According to LAK, dimanganese phosphide (Mn2P) (No. 129) (remark: not the ground state) has a mean density of states in a window of roughly ±0.2 eV centred on E_F of 0.506 states/eV per atom, a spin polarisation in the vicinity of the Fermi level of -21.09 % and a largest on-site spin moment of 3.401 Bohr magnetons. When Mn2P (hexagonal, P-62m) is measured, the ordered moment is 1.68 μB (for Mn, 4.2 K, Mn II site).
At the PET-MAD-S 1.6 (machine-learned potential) level, Hf5Pt3 (No. 115) shows a lowest zone-center optical phonon frequency (negative if imaginary) of 49.35 cm-1.
According to r2SCAN, Fr2NaGaF6 (Fm-3m) has an ε(0) of 7.9.
At the MACE-MPA-0 (machine-learned potential) level, Co2Al2SnSi (No. 74) shows a V/N of 15.0 Å³/atom.
According to LDA, CoAl (P213) has a mean density of states in a window of roughly ±0.2 eV centred on E_F of 0.776 states/eV per atom.
According to rev-vdW-DF2, GaAlO2 (R-3m) (+2.4% uniaxial strain along [1-100]) (remark: without LO-TO splitting) has a highest-frequency Γ mode without LO–TO splitting of 685 cm-1.
At the r2SCAN level, Rh3Sn (No. 221) (on the lattice of Ni3Sn) shows a mean density of states in a window of roughly ±0.2 eV centred on E_F of 0.682 states/eV per atom, a Fermi velocity averaged over the Fermi surface of 4.560 10⁵ m/s, an isotropically averaged Drude plasma energy of 6.021 eV and a direction-averaged resistivity scaling figure of merit (ρ_0λ) of 7.663 10⁻¹⁶ Ω m².
At the HSE06 level, L12-ordered Pt3Ni shows a largest on-site spin moment of 1.328 Bohr magnetons.
According to LDA, ZrS2 (Pbca) has a V/N of 18.8 Å³/atom.
At the PBEsol level, CaScTaCu2 (No. 119) shows a formation energy of 0.25 eV/atom.
At the PBEsol level, chalcopyrite silver aluminium sulfide (at 1 GPa) shows a V/N of 20.4 Å³/atom. In experiments on AgAlS2 (I-42d) at ambient pressure, the volume is 20.80 Å³/atom (diffraction).
According to r2SCAN, BaPdBi2O6 (No. 146) has a lowest zone-center optical phonon frequency (negative if imaginary) of 91.98 cm-1, a mean electronic dielectric constant ε_∞ of 7.007 and an isotropically averaged refractive index n(λ → ∞) of 2.647.
At the r²SCAN+SOC level, Ti3Sn (Cmcm) shows a V/N of 17.8 Å³/atom.
According to PBEsol, Cu3Sn4 (No. 12) (+2.25% shear strain between [100] and [010]) (remark: without LO-TO splitting) has a highest-frequency Γ mode without LO–TO splitting of 188 cm-1.
According to PBEsol, YLuVAsO8 (No. 119) has a mean electronic dielectric constant ε_∞ of 4.036, an isotropically averaged refractive index n(λ → ∞) of 2.009 and an extraordinary minus ordinary refractive index of 0.186.
At the r2SCAN level, orthorhombic lanthanum indate shows a computed band gap of 3.50 eV.
According to r2SCAN, Sr2HgO2Cl2 (No. 12) (+1% biaxial strain in the (001) plane) has a V/N of 22.3 Å³/atom.
According to HSE06, YAlIn2N4 (No. 111) has a computed lowest direct band-gap energy E_dir of 2.357 eV and a hole effective mass (harmonic mean over directions) of 1.015 m₀.
According to r²SCAN+SOC, YCuP (No. 189) (on the lattice of YRuP) has a mean density of states in a window of roughly ±0.2 eV centred on E_F of 0.774 states/eV per atom.
According to PBEsol, Zr8AlIn (No. 83) has a mean density of states in a window of roughly ±0.2 eV centred on E_F of 1.097 states/eV per atom.
According to HSE06, Ruddlesden-Popper Sr2TiO4 (I4/mmm) has a computed lowest direct band-gap energy E_dir of 3.685 eV.
At the PET-OMAD-S (machine-learned potential) level, magnesia (MgO) (No. 36) shows a V/N of 11.9 Å³/atom. As measured, MgO (Fm-3m) has a volume of 9.34 Å³/atom (296 K, diffraction).
At the r²SCAN+rVV10 level, Ti4Mo3Cu (No. 47) shows a V/N of 15.2 Å³/atom.
According to DD-RSH-CAM, AgCNS (No. 58) (+1.5% biaxial strain in the (001) plane, other dimensions held) has a computed band gap of 4.97 eV. Experimentally, AgCNS (C2/c) has a band gap of 3.4 eV (powder, nanostructure, diffuse reflectance).